Computed values

* TaTe4Cl (C2/c): PET-OMAD-S+D3(BJ) (machine-learned potential) formation energy -0.4 eV/atom
* zircon-type ZrSiO4: r²SCAN bulk modulus B 227 GPa [expt.: bulk modulus 224.9 GPa (zircon, single crystal, 300 K, single-crystal X-ray diffraction in diamond-anvil cell)]
* CoPd3 intermetallic (No. 123), (1 1 0)-oriented surface, 7.6 Å slab: EAM (force field) surface energy γ 1.7 J m⁻²
* Ag3Cu7 intermetallic (No. 123), (1 0 1)-oriented surface, 8.4 Å slab: EAM (force field) surface energy γ 1.4 J m⁻²
* neptunium silicide (NpSi2) (No. 15), Ta_Np, 1/8 substitution: r²SCAN electronic density of states near the Fermi level (within about 0.4 eV) 0.650 states/eV per atom, near-E_F spin polarization -0.36 %, total spin magnetic moment of the cell 4.28 μB, largest local magnetic moment (spin contribution) 3.672 μB
* ordered Hf0.2Zr0.8Se2 (No. 12), neutral v_Se (site 1 of 5), 30-atom simulation cell, with respect to the elemental phases: DFT-LDA (remark: doubtful: it includes the strain energy of another functional's geometry) formation energy E_f 3.3 eV
* calcium platinum phosphide (CaPt3P) (No. 107), (1 0 0)-oriented surface, 6.0 Å slab: PET-OMat-S (machine-learned potential) surface energy γ 1.1 J m⁻²
* Sc4PdIn3 intermetallic (No. 123), (1 1 0)-oriented surface, 11.6 Å slab: r2SCAN+D3(BJ) (remark: doubtful: it includes the strain energy of another functional's geometry) surface energy γ 1.3 J m⁻²